* Au2O(SeO3)2 (#32): r2SCAN+rVV10 B_0 43 GPa
* Y4In2N (I4/mmm): r2SCAN+rVV10 net magnetic moment μ 0.00 μB/atom
* Mg2ZnO3 (#71): r2SCAN meta-GGA m_h* along the lightest direction 0.88 m_e, largest principal effective mass of holes 8.91 m_e, magnitude of the exchange splitting of the valence band edge 0.00 eV, vertical energy spacing from the valence band edge to the next band below 0.67 eV
* monoclinic HfO2 (P21/c): r2SCAN0 average volume per atom 11.4 Å^3/atom; vs measured: volume 11.53 Å³/atom (diffraction)